DFT results

Crystal	Symmetry	System	Functional	Remark	Result	measured
FeMnPdNi	Pmmm, no. 47	-2% uniaxial deformation along [010]	PBE	-	magnetic moment per atom 1.8 μB/atom	-
Ga3PSb2	Imm2, no. 44	(010) biaxial strain, ε = -2.4%	MACE-MPA-0 (machine-learned potential)	without LO-TO splitting	ω_max(Γ) 348 cm^-1	-
tungsten diarsenide	I4/mmm, no. 139	-	PBE+D3(BJ)	without LO-TO splitting	ω_max(Γ) 211 cm^-1	-
KVSe2	R3m, no. 160	-	rSCAN	-	D(E) averaged from about 0.2 eV below to about 0.2 eV above E_F 0.983 states/eV per atom; average Fermi velocity 0.980 10⁵ m/s; electron spin polarization in an energy window around E_F 100 %; maximum spin magnetic moment on a single atom 1.961 μ_B	-
Hf4AlN3	P6_3/mmc, no. 194	-	PBEsol	-	atomic volume 13 Å³ per atom	-
Zn3InAlO6	R3m, no. 160	ε = +2% along [0001], all other strain components zero	r²SCAN	-	energy difference ΔE with respect to the unstrained lattice 3.896 meV per atom; uniaxial stress σ (positive in tension) 5.443 GPa	-
MnP-type platinum monogermanide	-	+6.75% shear, axes [001] and [010]	LDA	-	D(E) averaged from about 0.2 eV below to about 0.2 eV above E_F 0.278 states/eV per atom; energy difference ΔE with respect to the unstrained lattice 17.71 meV per atom; τ_shear 5.210 GPa	-
Fe2Pt3Ni	P2/m, no. 10	-	MACE-MPA-0 (machine-learned potential)	-	atomic volume 14 Å³ per atom	-
TiSiO4	P2	-3.6% uniaxial strain along [010], other dimensions held	PBEsol	-	calculated bandgap energy 3.7 eV	-
PbHg5SeTe5	P3m1, no. 156	-	PBE	-	ρ_calc 7.092 g/cm³; average nearest-neighbor distance ⟨d_NN⟩ 2.869 angstrom; lattice parameter a 4.662 angstrom; c-axis lattice parameter 23.97 angstrom; mean bond length between the Hg site and its 4 nearest neighbours 2.857 angstrom	-
silicon(IV) oxide	C2/c, no. 15	(010) biaxial strain, ε = +1.6%	non-SCC DFTB (tight binding)	-	atomic volume 14 Å³ per atom	unstrained SiO2 (C2/c): volume = 17.22 Å³/atom (diffraction)
LiYCu4	F-43m	-	MACE-MPA-0 (machine-learned potential)	-	atomic volume 16 Å³ per atom	-
magnesium diiodide	P4_2/nmc, no. 137	-	rVV10	-	C33 18.57 GPa; C44 7.87 GPa; Poisson's ratio (Hill) 0.319	-
V6AsN2	P312, no. 149	-	LDA	-	calculated bandgap energy 0.0 eV	-
Mn2Pd3Ni3	P-4m2, no. 115	-	LDA	-	magnetic moment per atom 1.1 μB/atom	-
HfMnB	P-62m	-	PBEsol	-	ΔH_f -0.6 eV atom⁻¹	-
beta-trisilicon tetranitride	-	starting from the P63/m structure	PBE	without LO-TO splitting	ω_max(Γ) 1028 cm^-1	highest zone-centre phonon = 1047 cm⁻¹ (Raman)
MnCoPd2	Pmmm, no. 47	-	LAK	-	D(E) averaged from about 0.2 eV below to about 0.2 eV above E_F 0.644 states/eV per atom; average Fermi velocity 3.973 10⁵ m/s; electron spin polarization in an energy window around E_F -63.07 %; maximum spin magnetic moment on a single atom 4.024 μ_B	-
MgCd2O3	P-3m1	-1% biaxial strain in the (0001) plane	PBE	-	ε_⊥ (normal to the (0001) plane) 0.773 %	-
CdF2	P42/mnm	-2.4% biaxial strain in the (001) plane	PBE	-	atomic volume 16 Å³ per atom	unstrained CdF2 (Fm-3m): volume = 13.03 Å³/atom (diffraction)
vanadium(II) sulfide	P-6m2, no. 187	-	MACE-MPA-0 (machine-learned potential)	-	ΔH_f -0.8 eV atom⁻¹	VS (phase not stated): formation enthalpy = -188 kJ/mol (298 K)
MnRh2O4	Fd-3m	+6.75% shear strain between [001] and [110]	PBE	-	average nearest-neighbor distance ⟨d_NN⟩ 2.050 angstrom; shortest center-to-vertex distance in the O coordination polyhedron 2.033 angstrom; longest O–X distance (X = first-shell neighbor) 2.080 angstrom	-
hcp zinc metal	-	-	PBEsol	-	ρ_calc 7.684 g/cm³; average nearest-neighbor distance ⟨d_NN⟩ 2.619 angstrom; lattice parameter a 2.619 angstrom; c-axis lattice parameter 4.757 angstrom; mean bond length between the Zn site and its 12 nearest neighbours 2.719 angstrom	density = 7.14 g/cm³ (hexagonal close-packed), a = 2.664, c = 4.944 Å (hcp)
W2Pt	Fm-3m, no. 225	cell parameters taken from W2Ni	LDA	-	D(E) averaged from about 0.2 eV below to about 0.2 eV above E_F 0.795 states/eV per atom; average Fermi velocity 6.139 10⁵ m/s	-
Mg2TeS	Cm	-	PBEsol	-	calculated smallest direct gap 2.461 eV	-
LaAlSi	I4_1md, no. 109	(001) biaxial strain, ε = +1.2%	LDA	-	ε_⊥ (normal to the (001) plane) -0.759 %	-
ordered Hf0.5Ti0.5I4	C2, no. 5	-	HSE06	-	calculated bandgap energy 1.9 eV	-
B3BiAsSb	P3m1	-	PBEsol	-	atomic volume 17 Å³ per atom	-
MgCdZn2O4	P3m1, no. 156	(11-20) biaxial strain, ε = +2.25%	PBE	-	ε_⊥ (normal to the (11-20) plane) -2.224 %	-
LaLuAl2O6	P2_1/c, no. 14	-	SevenNet-l3i5 (machine-learned potential)	-	min. optical phonon freq. at Γ (imag. as negative) -89.58 cm^-1	-
SnSi2O6	C2, no. 5	cell parameters taken from GeSi2O6	PBEsol+D3(BJ)	doubtful	hole effective mass (harmonic mean over directions) 2.381 mₑ	-
TaWAl6	P4/mmm	-	EAM (force field)	without LO-TO splitting	ω_max(Γ) 288 cm^-1	-